Mg2SnSiN4 (I-4), -1% biaxial strain in the (001) plane | PBE+D3 | hole mass (harmonic mean over directions) 1.119 m_e
NaSc2NbO6 (P4mm) | DFT-LDA | formation energy -3.1 eV per atom
WMn (Cmmm) | GGA-PBEsol | density of states within about 0.2 eV of the Fermi level 0.877 states/eV per atom | mean Fermi velocity 4.474 10⁵ m/s | spin polarisation near the Fermi level 38.40 % | largest spin moment on one atom 1.442 μB
Pb4GeCSn2 (Pm) | GGA-PBEsol | mean distance from the Pb site to its first shell of neighbours 3.146 Å
tetragonal GeO2 | PBE+D3(BJ) | shear modulus (Hill average) 126.2 GPa | Young's modulus (Hill average) 317.0 GPa | elastic constant C11 273.4 GPa | elastic constant C12 163.7 GPa | elastic constant C13 155.8 GPa; vs measured: shear modulus = 150.8 GPa (rutile structure, 298 K, isotropic average), Young's modulus = 378 GPa (tetragonal, isotropic average), C11 = 337.2 GPa (single crystal, ultrasonics), C12 = 188.2 GPa (rutile structure, 298 K), C13 = 187.4 GPa (single crystal, ultrasonics)
half-Heusler HfNiSi, +3% biaxial strain in the (001) plane, other dimensions held | GGA-PBEsol (remark: doubtful) | static dielectric constant 25
PtMoSe3Te (P3m1) | PBE+D3(BJ) | density 8.576 g/cm³ | mean distance to the nearest neighbour 2.576 Å | lattice constant a 3.457 Å | lattice constant c 12.26 Å | mean distance from the Pt site to its 6 nearest neighbours 2.543 Å
RbHgCl3 (Pm-3m), on the lattice of KHgCl3 | GGA-PBE | density of states within about 0.2 eV of the Fermi level 0.078 states/eV per atom